AM05 gives Al4RuY5 (space group P4/mmm) a computed bandgap energy of 0.00 eV.
DFT-HSE06 gives Al4PAs2Sb (space group R3m) a computed bandgap energy of 1.10 eV.
rev-vdW-DF2 gives In2NaSbTe2 (space group I-4m2) (remark: doubtful: the gap is so narrow that the bands may be crossed or inverted) a computed bandgap energy of 0.02 eV.
DFT-HSE06 predicts that scheelite-type calcium molybdenum oxide (space group I41/a) has a computed bandgap energy of 4.89 eV. When it is measured, the band gap is 4.76 eV (single crystal, optical absorption edge).
DFT-PBEsol gives SrCu2Al9 (space group P6/mmm) a computed bandgap energy of 0.00 eV.
r2SCAN+rVV10 gives Al2Bi2BaO7 (space group R32) a computed bandgap energy of 3.89 eV.
DFT (LDA) predicts that SnZnY2N4 (space group Pm) (remark: doubtful: the gap is so narrow that the bands may be crossed or inverted) has a computed bandgap energy of 0.13 eV.
DFT-HSE06 predicts that YScInN3 (space group I4mm) (+1.6% biaxial strain in the (001) plane, other dimensions held) has a computed bandgap energy of 1.77 eV.
DFT-HSE06 gives BeBaGeO4 (space group Cm) a computed bandgap energy of 5.83 eV.
r2SCAN-L predicts that BaAgO2 (space group P4/mmm) has a computed bandgap energy of 0.00 eV.
PBE0 predicts that K2NiF4-type Ca2SiO4 (space group I4/mmm) has a computed bandgap energy of 6.90 eV.
MN15-L gives AlInAsSb (space group P2221) a computed bandgap energy of 0.71 eV.